Computed values

Calculations on In₂Ga₂BAs₅ (R3m) with r2SCAN yield a formation energy of -0.16 eV/atom.

With HSE06, we obtain for C substituting for B in Mg2Ir5B2Ge (P4/mbm) (1 in 8) a density of states within about 0.4 eV of the Fermi level of 0.114 states/eV per atom.

With LDA, we obtain for La2PbCl2 (P-3m1) a calculated widest gap near the Fermi level of 0.380 eV and a calculated gap between filled and empty levels of 0.380 eV.

Calculations on the (010) facet of ScAgF₄ (P2₁/c) (10.3 Å film) with HSE06 yield an electron affinity of 3.51 eV.

With HSE06, we obtain for a neutral Zr vacancy defect (next to 12 Mn and 4 Zr) in Zr₃Mn₈Ga (P3m1) (36-atom cell) a density of states within about 0.4 eV of the Fermi level of 0.449 states/eV per atom and a spin polarisation near the Fermi level of -19.49 %.

Calculations on RbFeS₂ (C2/m) with MS-B86bl yield a largest spin moment on one atom of 2.896 μB. As measured, RbFeS2 (C2/c) has an ordered moment of 1.83 μB (for Fe, moment slightly tilted from chain axis).

With GW (G0W0@PBE), we obtain for InGa₇Te₂Se₆ (P1) a calculated widest gap near the Fermi level of 0.927 eV and a calculated gap between filled and empty levels of 0.927 eV.

Calculations on a neutral Mo antisite on the Ta site in TaNbMo₄P₆ (P6̄m2) (48-atom cell) with LDA yield a density of states within about 0.4 eV of the Fermi level of 0.441 states/eV per atom.

With optPBE-vdW, we obtain for Zr₃PdNi₃P₄ (Pm) a density of states within about 0.4 eV of the Fermi level of 0.364 states/eV per atom.

Calculations on Ge substituting for C in SrCO3 (Ama2) (1 in 6) with RS-DDH yield a calculated widest gap near the Fermi level of 7.863 eV and a calculated gap between filled and empty levels of 7.863 eV.

Calculations on Ag₂CuSbTe₄ (I4̄2m) with PBEsol yield a lowest optical phonon at the zone centre (negative if imaginary) of 37.13 cm⁻¹.

Calculations on the (110) facet of HfTaW₂Si₂ (Fmm2) (6.5 Å film) with HSE06 (remark: doubtful: it includes the strain energy of another functional's geometry) yield a surface energy of 2.46 J/m2.

Calculations on the (100) facet of Ca₂Pd₆Sb (C2/m) (9.5 Å film) with HSE06 yield a work function of 3.77 eV.

Calculations on a neutral Ni vacancy defect in ScNi₂Si (P6₃/mmc) (32-atom cell, from the pure elements) with HSE06 (remark: doubtful: it includes the strain energy of another functional's geometry) yield a formation energy of 1.56 eV.

Calculations on the (001) surface of B19 MoRh (Pmma) (14.3 Å film) with optB88-vdW (remark: doubtful: it includes the strain energy of another functional's geometry) yield a surface energy of 2.38 J/m2.

With vdW-DF-cx, we obtain for a sheet of AlTe (C2/m) (1 layer) an ionization energy of 4.94 eV.

With MS-PBEl, we obtain for Cd₂SnGeAs₄ (C2) an energy of mixing from CdSnAs2 and CdGeAs2 in the I-42d structure of 3.021 meV/atom.

With HSE06, we obtain for neutral Xe at an interstitial site in YPd₆Sb₄ (P6̄m2) (33-atom cell) a density of states within about 0.4 eV of the Fermi level of 0.306 states/eV per atom.

With BLYP, we obtain for the (100) facet of Ru₂CuAl₆ (C2/m) (16.7 Å film) (remark: doubtful: it includes the strain energy of another functional's geometry) a surface energy of 0.87 J/m2.

Calculations on Ir₃Rh₃Al₈ (Pm) with PET-MAD-S 1.6 (machine-learned potential) yield a bulk modulus of 163 GPa.

With HSE06, we obtain for the (101̄0) facet of Ca₂MgIn₆ (P3̄m1) (11.1 Å film) (remark: doubtful) a density of states within about 0.2 eV of the Fermi level of 0.322 states/eV per atom.

With optPBE-vdW, we obtain for the (101) facet of MgLa₂Cu₂ (P4/mbm) (7.0 Å film) a density of states within about 0.2 eV of the Fermi level of 1.101 states/eV per atom.

With HSE06, we obtain for Se replacing O in SrCu₂O₂ (I4₁/amd) (1 in 20) a calculated widest gap near the Fermi level of 3.106 eV and a calculated gap between filled and empty levels of 3.106 eV. Experimentally, SrCu2O2 (I41/amd) has an optical gap of 3.34 eV (at an unstated temperature, by spectroscopic ellipsometry, on a polycrystal).

With r2SCAN, we obtain for the (100) facet of ZrPd₆Au₂ (C2/m) (4.2 Å film) a surface energy of 1.68 J/m2.

With r2SCAN+rVV10, we obtain for Fe replacing Mn in A-site-ordered perovskite CaCu₃Mn₄O₁₂ (25% Fe) a net spin moment of the cell of 16 μB and a largest spin moment on one atom of 3.875 μB.

Calculations on Ta replacing In (7-fold site) in Pd₃In₇ (Im3̄m) (1 in 28) with rev-vdW-DF2 yield a density of states within about 0.4 eV of the Fermi level of 0.310 states/eV per atom.

With PBEsol, we obtain for La₃In₂Ge (P3̄m1) a density of states within about 0.2 eV of the Fermi level of 0.487 states/eV per atom.

With HSE06, we obtain for the (112̄0) facet of Co₂Pd₃Ni (P3m1) (7.9 Å film) a density of states within about 0.2 eV of the Fermi level of 0.303 states/eV per atom, a spin polarisation near the Fermi level of -34.82 % and a largest spin moment on one atom of 2.279 μB.

With PET-OMAD-S (machine-learned potential), we obtain for Pb₂CdHgSn₄Se₈ (P2/m) an elastic Debye temperature of 187.5 K.

With vdW-DF3-opt1, we obtain for P replacing N in Z-phase NbCrN (1 in 8) (remark: doubtful: it includes the strain energy of another functional's geometry) a substitution energy of 4.42 eV.

With HSE06, we obtain for Zn substituting for Ag (site 1 of 7) in Au3Ag7In2 (P3m1) (1 in 28) (remark: doubtful: it includes the strain energy of another functional's geometry) a substitution energy of -0.11 eV.

With r2SCAN, we obtain for Zr replacing W in TaW₂Mo₅ (I4/mmm) (1 in 8) a density of states within about 0.4 eV of the Fermi level of 0.458 states/eV per atom.